Within PBE0@PBE, the (11-20) surface of wurtzite BeO (space group P63mc) (13.5 Å film) is found to have a calculated minimum vertical band gap of 8.372 eV. As measured, bulk BeO (wurtzite, P63mc) has a band gap of 10.6 eV. the TiWSi4(110) surface (space group F222) (slab thickness = 8.1 Å) was studied in vdW-DF2, where its WF equals 4.28 eV. Within rSCAN, the BeCo(110) surface (space group Pm-3m) (slab thickness = 3.6 Å) is found to have a net spin moment of 0.65 μB per atom. Na4O12IBr3 (space group R3) was studied in HSE03, where its calculated band gap equals 5.39 eV. MoO3-II (space group P21/m) was studied in r²SCAN+rVV10, where its volume equals 12.3 A^3/atom. Experimentally, MoO3 (Pnma) has a volume of 12.69 Å³/atom (diffraction). Within DFT-PBEsol, the α-Sr2CrO4(001) surface (slab thickness = 12.5 Å) is found to have a specific surface energy of 0.65 J/m2. The (100) surface of ZrSe2 (space group Pca21) (10.0 Å film) was studied in rSCAN (remark: doubtful: it includes the strain energy of another functional's geometry), where its specific surface energy equals 0.83 J/m2. Within DFT-PBE, the (0001) surface of beta-Ge3N4 (space group P63/m) (4.6 Å film) is found to have a CBM depth below vacuum of 5.71 eV. A neutral Ti vacancy (site 1 of 2) in Ti4MoN5 (space group C2/m) (30-atom cell, from the pure elements) was studied in DFT (LDA) (remark: doubtful: it includes the strain energy of another functional's geometry), where its formation energy equals 3.97 eV. Ga2PAs (space group Cm) was studied in DFT-PBEsol, where its volume equals 21.3 A^3/atom. Within DFT-PBE, Al2GaNb3N8 (space group Pm) is found to have a volume of 14.0 A^3/atom. YCuOTe (space group P3m1) was studied in DFT-PBE, where its ΔEf equals -1.55 eV atom⁻¹. Within DFT-HSE06, neutral antisite sulfur on the selenium sublattice (SSe) in ordered MoS1.5Se0.5 (space group Pmn2_1) (24-atom simulation cell) is found to have a calculated widest band gap in the vicinity of the Fermi level of 1.328 eV and a calculated HOMO-LUMO gap of 1.328 eV. Experimentally, MoS1.5Se0.5 (alloy, P63/mmc) has an optical gap of 1.79 eV (1 layer, photoluminescence). Within DFT (LDA), an antimony-on-germanium substitution (SbGe) (site 2 of 3) in ordered Ge1.5Si1.5N4 (space group Cc) (sublattice concentration 1/6) (remark: doubtful: it includes the strain energy of another functional's geometry) is found to have a substitution energy of 3.91 eV. Within DFT-PBE, the V2CSi(11-20) surface (space group R-3m) (slab thickness = 5.7 Å) is found to have a WF of 3.94 eV. Within revTPSS, HfGe2 (space group Cmcm) is found to have a DOS near EF (about ±0.4 eV) of 0.276 states/eV per atom.